Within DFT (PBEsol), NaCl-type stannous selenide (-1% biaxial strain parallel to (001)) is found to have a volume of 26 Å³ per atom. As measured, unstrained SnSe (Fm-3m) has a volume of 27.27 Å³/atom (diffraction).
TaNbO4 (space group Cmmm) (at 2.5 GPa) was studied in DFT (PBEsol), where its maximum first-shell bond length around niobium equals 2.067 Å and its volumetric strain equals -0.933 %.
Within MACE-MPA-0 (machine-learned potential), monoclinic MgCuO2 (space group P2_1/m) is found to have a volume of 10 Å³ per atom.
rhombohedral SnSi7 (space group R3m) (lattice fixed to that of GeSi7) was studied in DFT (LDA), where its DOS near EF (about ±0.2 eV) equals 0.098 states/eV per atom.
orthorhombic AgZr2 (space group Fmmm) was studied in DFT (PBE), where its DOS near EF (about ±0.4 eV) equals 0.714 states/eV per atom.
Bi2Sb4Se2Te7 (space group Cm) (+1.5% biaxial strain in the (100) plane) was studied in PBE+D3(BJ), where its calculated band gap equals 0.2 eV.
Within DFT (PBE), cubic GeC7 (space group P-43m) (+1% biaxial strain parallel to (001)) is found to have a density ρ of 4.421 g cm⁻³, a mean nearest-neighbour distance of 1.663 Å, a d_min(Ge–first shell) of 1.833 Å, a maximum first-shell bond length around germanium of 1.833 Å and a strain perpendicular to the (001) plane of -0.422 %.
Within HSE06+D3(BJ), tetragonal BaCaTi2O6 (space group P4/mmm) (ε_biax = +1.5% in the (001) plane, all other strains zero) is found to have a calculated band gap of 3.2 eV.
Within PET-OMat-S (machine-learned potential), hexagonal Pd2CoNiGe2 (space group P-6m2) is found to have a Voigt–Reuss–Hill shear modulus of 55.76 GPa, a Young's modulus (Voigt–Reuss–Hill average) of 150.8 GPa, a C11 of 274.2 GPa, a C12 of 152.8 GPa, a C13 of 122.1 GPa and a C33 of 209.4 GPa.
CdMgAuSn (space group F-43m) was studied in SCAN, where its volume equals 20 Å³ per atom.
Within DFT (PBEsol), tetragonal TaMnP (space group P4/nmm) is found to have a DOS near EF (about ±0.2 eV) of 0.548 states/eV per atom, a spin polarization around the Fermi energy of -1.03 % and a largest on-site spin moment of 1.590 μ_B.
Within DFT (PBEsol), orthorhombic Ru2RhCo (space group Pmm2) (ε_biax = +3% in the (001) plane, all other strains zero) is found to have a mean nearest-neighbour distance of 2.622 Å, a d_min(Co–first shell) of 2.613 Å and a maximum first-shell bond length around cobalt of 2.745 Å.
Within DFT (PBEsol), Ta (space group Im-3m) is found to have a density of states at the Fermi level of 1.270 states/eV per atom, a Fermi velocity averaged over the Fermi surface of 6.330 10⁵ m/s, a Voigt–Reuss–Hill shear modulus of 70.37 GPa, a Young's modulus (Voigt–Reuss–Hill average) of 189.8 GPa, a C11 of 291.1 GPa and a C12 of 168.5 GPa. When it is measured, the shear modulus is 68.65 GPa, the Young's modulus is 185.7 GPa (bcc, polycrystal, 298 K), the C11 is 261 GPa (bcc, single crystal, 300 K, adiabatic) and the C12 is 157 GPa (cubic, single crystal, 298 K, adiabatic).
Within PBEsol+D3, aluminium arsenide (+0.75% biaxial strain parallel to (001)) is found to have a volume of 23 Å³ per atom. Experiment gives unstrained AlAs (F-43m) a volume of 22.67 Å³/atom (diffraction).
orthorhombic Sr2HfZrO6 (space group Amm2) was studied in DFT (r2SCAN) (remark: doubtful: it includes the strain energy of another functional's geometry), where its ΔEf equals -3.7 eV per atom.
hexagonal Ca3FeN3 (space group P6_3/m) (ε_biax = +1% in the (0001) plane, all other strains zero) was studied in DFT (PBEsol), where its mean nearest-neighbour distance equals 2.053 Å, its d_min(Ca–first shell) equals 2.457 Å and its maximum first-shell bond length around calcium equals 2.608 Å.
Within PBE+D3(BJ), trigonal B2NP (space group P3m1) (under an applied pressure of 6 GPa) is found to have a cell parameter a of 2.663 Å, a lattice constant c of 17.68 Å, a density ρ of 3.055 g cm⁻³, a mean nearest-neighbour distance of 1.673 Å, a d_min(B–first shell) of 1.523 Å and a maximum first-shell bond length around boron of 1.887 Å.
Within SCAN, a 2D form of tungsten(IV) telluride (uniaxial strain of -1.5% parallel to the shortest primitive vector) is found to have a VBM depth below vacuum of 4.8 eV.
tetragonal YAlN2 (space group P4/mmm) was studied in GW (G0W0 from PBE), where its calculated direct band gap equals 0.629 eV.
Within DFT (PBEsol), Ti2W3CN4 (space group P3m1) (-1% biaxial strain in the (0001) plane) is found to have a volume of 10 Å³ per atom.
monoclinic SnGe2Si3N8 (space group Pm) (-1% axial strain in the [100] direction) was studied in DFT (PBEsol), where its calculated direct band gap equals 2.582 eV.
Cd5MnSe2Te4 (space group Cm) was studied in DFT (LDA) (remark: doubtful: it includes the strain energy of another functional's geometry), where its ΔEf equals -0.3 eV per atom.
trigonal Cs2PdC2 (space group P-3m1) was studied in DFT (PBE), where its bulk elastic modulus equals 28 GPa.
MgTiO3 (space group I4/mcm) was studied in DFT (PBE), where its volume equals 11 Å³ per atom. In the lab, MgTiO3 (R-3) shows a volume of 10.26 Å³/atom (diffraction).
Within r²SCAN+rVV10, rhombohedral Ga3Sb2P5 (space group R3m) (remark: doubtful: it includes the strain energy of another functional's geometry) is found to have a ΔEf of -0.2 eV per atom.
A 2D form of TaNbS2Se2 was studied in DFT (PBE), where its DOS near EF (about ±0.2 eV) equals 0.518 states/eV per atom.
Within SevenNet-l3i5 (machine-learned potential), tetragonal Cs2RbCl3 (space group I4/mmm) is found to have a lowest zone-centre optic mode frequency (negative when imaginary) of 19.70 1/cm.
Within DFT (r2SCAN), Ti3WSi4 (space group Pm) is found to have a density ρ of 6.309 g cm⁻³, a mean nearest-neighbour distance of 2.462 Å, a cell parameter a of 4.942 Å, a b-axis lattice constant of 3.664 Å, a lattice constant c of 6.392 Å and a conventional unit-cell parameter β of 90.64 °.
Li4Eu3TmSn4 (space group P63mc) was studied in PBE+U, where its volume equals 26 Å³ per atom.
cubic titanium orthosilicate (space group F-43m) (under an applied pressure of 6 GPa) was studied in hybrid DFT (HSE06), where its calculated direct band gap equals 6.494 eV.
monoclinic OsIrSe4 (space group P2/m) was studied in rVV10, where its volume equals 21 Å³ per atom.
Within DFT (PBE), trigonal SnGe6Pb (space group P3m1) is found to have a DOS near EF (about ±0.2 eV) of 0.140 states/eV per atom.